Computed values

Co2Cr3RhS8 (R-3m) by r²SCAN → volume 17 Å^3/atom
orthorhombic ScCuAl (Cmcm) by r²SCAN → volume 16 Å^3/atom
trigonal Tl$_{2}$Hf$_{3}$Se$_{4}$Br$_{6}$ (P$\bar{3}$) by r2SCAN+rVV10 → volume 29 Å^3/atom
orthorhombic Cs$_{2}$Pt$_{3}$S$_{4}$ (Fmmm) by r2SCAN+rVV10 → volume 26 Å^3/atom [experiment: volume = 26.22 Å³/atom (diffraction)]
orthorhombic USi (Cmcm) by r²SCAN → volume 20 Å^3/atom
Sr4Fe2O7 (C2/m) by r2SCAN+U → volume 14 Å^3/atom
monoclinic CoNiP$_{4}$ (P2$_{1}$/c) by r²SCAN → volume 13 Å^3/atom
tetragonal KNi$_{2}$Se$_{2}$ (I4/mmm) by GGA-PBEsol → volume 19 Å^3/atom [experiment: volume = 20.49 Å³/atom (diffraction)]
monoclinic Ba$_{3}$Ge$_{2}$O$_{7}$ (C2) by HSE06 → volume 17 Å^3/atom
orthorhombic K$_{2}$MnCl$_{5}$ (Pnma) by r2SCAN+U → volume 26 Å^3/atom
monoclinic YBr (C2/m) by r2SCAN+rVV10 → volume 28 Å^3/atom
cubic ordered V$_{3}$Ga$_{0.5}$Al$_{0.5}$ (Pm$\bar{3}$) by GGA-PBE → volume 14 Å^3/atom
monoclinic ordered Cs$_{2}$CdBr$_{1.5}$Cl$_{2.5}$ (Pm) by r²SCAN → volume 39 Å^3/atom
HgNO3 (P21/c) by r2SCAN+rVV10 → volume 14 Å^3/atom [experiment: HgNO3 (P21): volume = 15.12 Å³/atom (diffraction)]
tetragonal LiPbBrF$_{2}$ (P4mm) by r2SCAN+rVV10 → volume 19 Å^3/atom
triclinic Li$_{5}$Mn$_{4}$O$_{10}$ (P1) by r2SCAN+U → volume 9 Å^3/atom